Simulation summary

* LaCu2Bi2S2O4 in I4/mmm: HISS density of states within about 0.4 eV of the Fermi level 0.256 states/eV per atom
* CsNO2 in P3121: r²SCAN lattice constant a 5.934 Å, lattice constant c 7.898 Å; vs measured: a = 5.867, c = 7.83 Å (neutron powder diffraction)
* Zr2Fe8SiGe3 in Amm2: r²SCAN (remark: doubtful) volume 14.0 Å³/atom
* CaCuAs in I41md, (110) slab, 4.3 Å film: r²SCAN ionization energy 3.94 eV
* Hf2Ru6C in Fm-3m, (111) slab, 18.3 Å film: MS1 density of states within about 0.2 eV of the Fermi level 0.955 states/eV per atom
* Ti4SiN2 in Cmcm, neutral antisite Ti on the Si sublattice, 42-atom cell: HSEsol density of states within about 0.4 eV of the Fermi level 0.404 states/eV per atom
* MnFeCoNi in I-4m2, (100) slab, 3.5 Å film: HSE06 calculated band gap 0.00 eV
* TiRh3 in Pm-3m, (111) slab, 8.8 Å film: HSEsol work function 4.72 eV
* BaScAgS2Se in Cmcm, (110) surface, 11.5 Å film: vdW-DF-C09 (remark: doubtful: it includes the strain energy of another functional's geometry) surface energy 0.74 J/m2
* MoSiC2 in R3m, neutral Mo interstitial, 32-atom cell: r²SCAN largest shift of a host atom 1.444 Å
* Y5N in R-3m, (11-20) surface, 6.9 Å film: r²SCAN mean distance to the nearest neighbour 2.846 Å, distance between the film's outermost nuclei 5.458 Å, shortest distance between two atoms 2.201 Å
* BaBr2 in P31m, neutral Ba vacancy (site 2 of 2), 27-atom cell: r²SCAN mean outward shift of the defect site's first shell of neighbours 0.148 Å, largest shift of a host atom 0.290 Å
* Cs2NiBr5 in I4mm: HISS (remark: doubtful) hole mass (harmonic mean over directions) 1.333 m_e
* Pb2SnSeTe2 in P3m1: PET-MAD-S 1.6 (machine-learned potential) shear modulus (Hill average) 20.94 GPa, Young's modulus (Hill average) 53.80 GPa, elastic constant C11 68.18 GPa, elastic constant C12 23.75 GPa, elastic constant C13 33.21 GPa, elastic constant C33 58.03 GPa
* Hf3VTe8 in R-3m: r2SCAN+D3(BJ) volume 29.9 Å³/atom
* Ag2TeS3 in Cc, (010) slab, 11.4 Å film: HISS+SOC ionization energy 6.08 eV
* Na3Sr3La3O2F16 in P1, middle pair: vdW-DF-cx calculated widest gap near the Fermi level 4.519 eV, calculated gap between filled and empty levels 0.418 eV
* SnGe6Si in Cm, neutral Sn vacancy (next to 2 Ge and 2 Si), 32-atom cell: r²SCAN mean outward shift of the defect site's first shell of neighbours -0.188 Å, largest shift of a host atom 0.395 Å
* MnRh2Ga in Fm-3m, (110) slab, 10.6 Å film: HSE06 net moment 1.24 μB/atom
* HfZrMoIr in F-43m: LDA (remark: doubtful: it includes the strain energy of another functional's geometry) energy of formation -0.55 eV/atom
* MgPd2 in Pnma, (100) slab, 10.9 Å film: HISS work function 4.34 eV
* rhombohedral La2CoMnO6, (11-20) slab, 8.2 Å film: HSE06 ionization energy 5.85 eV
* Nb3Rh in Fm-3m: LDA density of states within about 0.2 eV of the Fermi level 0.680 states/eV per atom, mean Fermi velocity 3.690 10⁵ m/s
* Tl2ReCl2Br4 in C2/m, (110) slab, 23.0 Å film: HISS (remark: not the ground state) net moment 0.33 μB/atom